{"formula": "orthorhombic Pd(IO3)2", "sg": "Pbca", "xc": "DFT (PBEsol)", "length of lattice vector a [Å]": 5.691, "b [Å]": 6.002, "lattice parameter c [Å]": 15.159, "expt.": "a = 5.839, b = 6.037, c = 15.071 Å (293 K, diffraction, on the paper's own axes)"}
{"formula": "triclinic CuWO4", "sg": "P-1", "xc": "r2SCAN meta-GGA", "formation energy per atom [eV atom⁻¹]": -1.79, "expt.": "formation enthalpy = -1105 kJ/mol (298 K)"}
{"formula": "HfRh", "sg": "Pm-3m", "xc": "DFT (PBEsol)", "atomic volume [Å³/atom]": 16.9, "expt.": "volume = 16.80 Å³/atom (diffraction)"}
{"formula": "orthorhombic CsGdCdSe3", "sg": "Cmcm", "xc": "DFT (PBEsol)", "atomic volume [Å³/atom]": 31.0, "expt.": "volume = 31.48 Å³/atom (153 K, diffraction)"}